[PBE+U] Eu₄Pd₁₃Au₉ [P6̄m2]: a-axis length = 12.10 Å, c lattice constant = 4.220 Å
[GGA-PBEsol] ordered NiGe₀.₅Si₀.₅ [Pmn2₁], +2% equibiaxial strain in (001), other strain components zero (remark: doubtful): strain energy = 11.61 meV per atom
[GGA-PBE] ordered Sc₀.₇₅In₀.₂₅N [Pm3̄m], (001) in-plane biaxial strain of -0.8%: mass per unit volume = 5.369 g cm⁻³, mean distance to the closest neighbouring atom = 2.268 Å, smallest first-neighbour distance of scandium = 2.268 Å, d_max from Sc to its first coordination shell = 2.299 Å, strain perpendicular to the (001) plane = 0.563 %
[SCAN] SnCdSSe, 2D sheet, strained +1.6% along both in-plane axes: theoretical band gap = 1.0 eV
[HSE06@PBE] ZrPtS₄ [P2/m], under +6.75% shear between [010] and [001] (remark: doubtful: the step to a band edge, which was taken from another method's bands, may not hold here): theoretical band gap = 1.0 eV
[GGA-PBE] Sn₅ZnP₂BiAs [Amm2]: volume per atom = 29 A^3/atom
[PET-OMat-S (machine-learned potential)] Si₃CGe₂ [I4̄m2]: E_form = 0.3 eV per atom
[r²SCAN] BaSc₂TiO₆ [Imm2] (remark: doubtful: it includes the strain energy of another functional's geometry): E_form = -3.5 eV per atom
[PET-OMat-S (machine-learned potential)] IrNiSi₄ [R3̄m]: Voigt–Reuss–Hill shear modulus = 33.29 GPa, Young's modulus E in the Hill approximation = 93.30 GPa, elastic stiffness constant C11 = 196.1 GPa, elastic stiffness constant C12 = 132.0 GPa, elastic stiffness constant C13 = 137.0 GPa, elastic stiffness constant C33 = 213.8 GPa
[GGA-PBEsol] LaAl₂Ge₂ [P3̄m1] (remark: without LO-TO splitting): top zone-centre optical mode = 295 cm-1
[MACE-MPA-0 (machine-learned potential)] ordered AlP₀.₂As₀.₄Sb₀.₄ [Cm]: bulk modulus = 68 GPa
[r²SCAN] C54 TiSi₂, under an applied pressure of 9 GPa: volume per atom = 13 A^3/atom [experiment: TiSi2 (Fddd) at ambient pressure: volume = 14.14 Å³/atom (diffraction)]
[PBE+D3(BJ)] TaWMo₂Se₈ [P6̄m2], (0001) in-plane biaxial strain of -0.8%: volume per atom = 20 A^3/atom
[MS2] tetragonal WSi₂: volume per atom = 13 A^3/atom [experiment: volume = 13.48 Å³/atom (diffraction)]
[GGA-PBEsol] CoNi₇Si₃Ge [Pm]: smallest first-neighbour distance of cobalt = 2.269 Å, d_max from Co to its first coordination shell = 2.695 Å
[rSCAN] NbVO₄ [Cmmm] (remark: not the ground state): highest spin magnetic moment among all atomic sites = 1.521 μ_B
[SevenNet-l3i5 (machine-learned potential)] KCuCl₃ [Pm3̄m]: volume per atom = 23 A^3/atom [experiment: KCuCl3 (P21/c): volume = 24.06 Å³/atom (diffraction)]
[CHGNet 0.3.0 (machine-learned potential)] BaNi2As2 [C2/m], -2% biaxial strain in the (001) plane: volume per atom = 20 A^3/atom
[GGA-PBEsol] In₂PBi [R3m], using the In₂PSb cell parameters: mean distance to the closest neighbouring atom = 2.606 Å, mean distance d_avg of the 4 nearest atoms from the Bi site = 2.806 Å
[GGA-PBE] RuNiAgAl [F4̄3m]: softest optical mode frequency at q = 0 (negative if unstable) = 155.3 cm-1
[PBE0] LiMnO2 [P2/c]: highest spin magnetic moment among all atomic sites = 3.702 μ_B [experiment: LiMnO2 (Pmmn): ordered moment = 3.69 μB (for Mn, 11 K, neutron powder diffraction)]
[MS2] GeTi2O6 [C2] (remark: doubtful): hole eff. mass (directional harmonic avg.) = 2.591 mₑ
[PBE+U] BaTi₃O₆ [P4/mmm]: highest spin magnetic moment among all atomic sites = 1.795 μ_B
[LDA] c-ZrO₂, under an applied pressure of 8 GPa: volume per atom = 10 A^3/atom [experiment: ZrO2 (Fm-3m) at ambient pressure: volume = 10.99 Å³/atom (diffraction)]
[RPBE] FeI₂, 2D sheet, strained +1.2% along both in-plane axes: DOS within ~0.2 eV of E_F = 1.438 states/eV per atom, spin polarization near E_F = -100 %, highest spin magnetic moment among all atomic sites = 3.321 μ_B
[PW91] ZrWN₂ [P6̄m2]: DOS within ~0.2 eV of E_F = 0.155 states/eV per atom, average Fermi velocity = 2.952 10⁵ m/s
[CHGNet 0.3.0 (machine-learned potential)] zinc blende AlAs, [001] axis strained uniaxially by +2.4%: volume per atom = 24 A^3/atom [experiment: unstrained AlAs (F-43m): volume = 22.67 Å³/atom (diffraction)]
[GGA-PBEsol] BaS2 [Cmcm]: mass per unit volume = 3.634 g cm⁻³, mean distance to the closest neighbouring atom = 2.472 Å, a-axis length = 5.316 Å, cell parameter along the b axis = 11.55 Å, c lattice constant = 5.997 Å, d_avg (S site to first-shell neighbours) = 2.119 Å [experiment: BaS2 (YbS2 type, C2/c): density = 3.84 g/cm³ (single crystal, X-ray density, X-ray diffraction)]
[PET-OMAD-S (machine-learned potential)] Zr4CN3 [R-3m], -0.75% biaxial strain in the (10-10) plane: volume per atom = 12 A^3/atom
[LDA] Sn₂CSi₅ [P4̄2m]: DOS within ~0.2 eV of E_F = 0.260 states/eV per atom
[GGA-PBEsol] AgScPt₃O₈ [R3m]: E_form = -1.1 eV per atom
[PBE+U] LiEuSn [P6₃mc]: highest spin magnetic moment among all atomic sites = 6.760 μ_B